According to r²SCAN, orthorhombic VMoSiGe (Pmm2) has an atomic volume of 14.6 Å3/atom.
According to PET-MAD-S 1.6 (machine-learned potential), B4PAsSb2 (Pmm2) (at 6 GPa) has an atomic volume of 14.6 Å3/atom.
At the MACE-MPA-0 (machine-learned potential) level, cubic zirconium trialuminide (Pm-3m) (pressurized to 12 GPa) shows an atomic volume of 15.7 Å3/atom. When ZrAl3 (I4/mmm) at ambient pressure is measured, the volume is 17.26 Å³/atom (diffraction).
According to MS-B86bl, cubic Be4IrAl intermetallic (F-43m) has an atomic volume of 9.6 Å3/atom.